AlLu2Mg (No. 225)
functional: r2SCAN+rVV10
mean density of states in a window of roughly ±0.2 eV centred on EF: 0.503 states/eV per atom
avg. Fermi velocity vF: 4.936 10⁵ m/s
Voigt–Reuss–Hill shear modulus: 42.95 GPa
Hill-averaged Young's modulus: 105.2 GPa
C11: 88.19 GPa
C12: 51.22 GPa

Ag4I3Cl (Pm-3m)
functional: DFT-PBE
C44: 8.92 GPa
VRH Poisson's ratio: 0.373
vL (polycrystal): 2.804 km/s
polycrystalline shear wave velocity: 1.263 km/s
elastic-constant Debye temperature TD: 140.2 K

Heusler MnCo2Ti
functional: PET-OMat-S (machine-learned potential)
mean atomic volume: 12.5 Å³/atom

YSc2InN4 (Cccm)
functional: revPBE
remark: doubtful: it includes the strain energy of another functional's geometry
relative energy vs. I-4m2 ordering: -7.452 meV per atom

CuSbSe2 (No. 160)
functional: MACE-MPA-0 (machine-learned potential)
mean atomic volume: 26.8 Å³/atom

SnCaCl4 (No. 129), pressurized to 2 GPa
functional: rev-vdW-DF2
volumetric change: -7.381 %

CuLi4F5 (No. 166)
functional: DFT-PBE
theoretical minimum direct energy gap: 0.977 eV

GeSi5 (No. 44), pressurized to 2 GPa
functional: DFT-PBEsol
unit-cell parameter a: 3.847 Å
lattice parameter b: 11.54 Å
lattice constant c: 5.439 Å
calculated density: 2.931 g/cm3
mean nearest-neighbor separation: 2.345 Å

Fe2CrHf (No. 123), -1.2% strain applied along the [001] axis
functional: DFT-PBE
mean atomic volume: 13.2 Å³/atom

HfCoVSi2 (I-4m2)
functional: DFT-PBE
magnetization M: 0.39 μB per atom

Al2NiRu (No. 123), -0.8% strain applied along the [001] axis
functional: RPBE
remark: without LO-TO splitting
maximum zone-center phonon frequency (no LO-TO splitting): 376 cm-1

TiPtSe4 (P2/m), at 8 GPa
functional: r2SCAN+rVV10
remark: doubtful
mean density of states in a window of roughly ±0.2 eV centred on EF: 0.178 states/eV per atom

AlW (No. 123)
functional: DFT-PBEsol
mean density of states in a window of roughly ±0.2 eV centred on EF: 0.535 states/eV per atom
avg. Fermi velocity vF: 7.829 10⁵ m/s

stannite Cu2CdSnSe4 (I-42m), at 2 GPa
functional: DFT-PBEsol
mean atomic volume: 23.4 Å³/atom
experimental value: Cu2CdSnSe4 (I-42m) at ambient pressure: volume = 24.26 Å³/atom (diffraction)

AlIn2P2As (No. 8)
functional: PET-MAD-S 1.6+D3(BJ) (machine-learned potential)
elastic-constant Debye temperature TD: 315.8 K

ordered Zr0.25Ti0.75N (No. 65)
functional: DFT-PBE
mean density of states in a window of roughly ±0.2 eV centred on EF: 0.443 states/eV per atom